B3AsSb2 (P3m1)
functional: PET-OMAD-S (machine-learned potential)
elastic stiffness constant C44: 70.75 GPa
isotropic Poisson ratio (VRH): 0.215
Vickers hardness (empirical model): 12.02 GPa
polycrystalline longitudinal sound velocity: 6.084 km/s
shear sound speed (polycrystalline): 3.665 km/s
elastic Debye temperature θD: 475.0 K

Lu4RuAuAg2 (R-3m)
functional: PET-OMAD-S (machine-learned potential)
elastic stiffness constant C44: 30.76 GPa

InGaAlSb3 (P3m1)
functional: PBEsol
remark: doubtful
elastic stiffness constant C44: 22.35 GPa
isotropic Poisson ratio (VRH): 0.315
Vickers hardness (empirical model): 3.101 GPa
polycrystalline longitudinal sound velocity: 3.831 km/s
shear sound speed (polycrystalline): 1.992 km/s
elastic Debye temperature θD: 211.6 K

ordered Ge0.9Si0.1 (I-4m2)
functional: GFN1-xTB (tight binding)
elastic stiffness constant C44: 40.55 GPa
isotropic Poisson ratio (VRH): 0.287
Vickers hardness (empirical model): 5.155 GPa
polycrystalline longitudinal sound velocity: 4.936 km/s
shear sound speed (polycrystalline): 2.698 km/s
elastic Debye temperature θD: 310.0 K

CoAg (P-6m2)
functional: MACE-MPA-0 (machine-learned potential)
elastic stiffness constant C44: 34.64 GPa

NbAs (I41md)
functional: PBEsol
elastic stiffness constant C44: 90.74 GPa
isotropic Poisson ratio (VRH): 0.275
polycrystalline longitudinal sound velocity: 6.115 km/s
shear sound speed (polycrystalline): 3.406 km/s
elastic Debye temperature θD: 437.5 K
lab value: Debye temperature = 450 K (Weyl semimetal phase, single crystal, calorimetric, thermal relaxation calorimetry)

Cd4Hg2STe5 (P3m1)
functional: Stillinger-Weber (force field)
elastic stiffness constant C44: 17.33 GPa
isotropic Poisson ratio (VRH): 0.314
polycrystalline longitudinal sound velocity: 3.310 km/s
shear sound speed (polycrystalline): 1.722 km/s
elastic Debye temperature θD: 180.3 K

cubic NbC
functional: PBE
elastic stiffness constant C44: 165.6 GPa
lab value: C44 = 150 GPa (rock salt, single crystal)

B2 NiAl
functional: PBE
elastic stiffness constant C44: 117.8 GPa
isotropic Poisson ratio (VRH): 0.307
polycrystalline longitudinal sound velocity: 6.601 km/s
shear sound speed (polycrystalline): 3.480 km/s
elastic Debye temperature θD: 504.2 K
lab value: C44 = 113 GPa (β2 (CsCl type), single crystal, 298 K), Poisson's ratio = 0.31 (CsCl type (B2))

ordered W0.5Mo0.5Si2 (I41/amd)
functional: MACE-MPA-0 (machine-learned potential)
elastic stiffness constant C44: 169.4 GPa
isotropic Poisson ratio (VRH): 0.223
polycrystalline longitudinal sound velocity: 8.118 km/s
shear sound speed (polycrystalline): 4.846 km/s
elastic Debye temperature θD: 670.0 K

SrPbNb2O6 (P4/mmm)
functional: MACE-MPA-0 (machine-learned potential)
elastic stiffness constant C44: 37.90 GPa

RuIrCuAl (P4mm)
functional: SevenNet-l3i5 (machine-learned potential)
elastic stiffness constant C44: 106.4 GPa
isotropic Poisson ratio (VRH): 0.364
polycrystalline longitudinal sound velocity: 5.026 km/s
shear sound speed (polycrystalline): 2.325 km/s
elastic Debye temperature θD: 327.2 K

NiCoS2 (P-3m1)
functional: MACE-MPA-0 (machine-learned potential)
elastic stiffness constant C44: 7.89 GPa
isotropic Poisson ratio (VRH): 0.433
polycrystalline longitudinal sound velocity: 4.863 km/s
shear sound speed (polycrystalline): 1.676 km/s
elastic Debye temperature θD: 240.8 K

InGaNAs (R3m)
functional: PET-OMat-S (machine-learned potential)
elastic stiffness constant C44: 26.00 GPa

ordered Hg0.5Cd0.5S0.5Te0.5 (R3m)
functional: PET-OMat-S (machine-learned potential)
elastic stiffness constant C44: 9.95 GPa

ScInGa2O6 (P-3m1)
functional: MACE-MPA-0+D3(BJ) (machine-learned potential)
elastic stiffness constant C44: 97.82 GPa
isotropic Poisson ratio (VRH): 0.309
polycrystalline longitudinal sound velocity: 6.925 km/s
shear sound speed (polycrystalline): 3.642 km/s
elastic Debye temperature θD: 537.6 K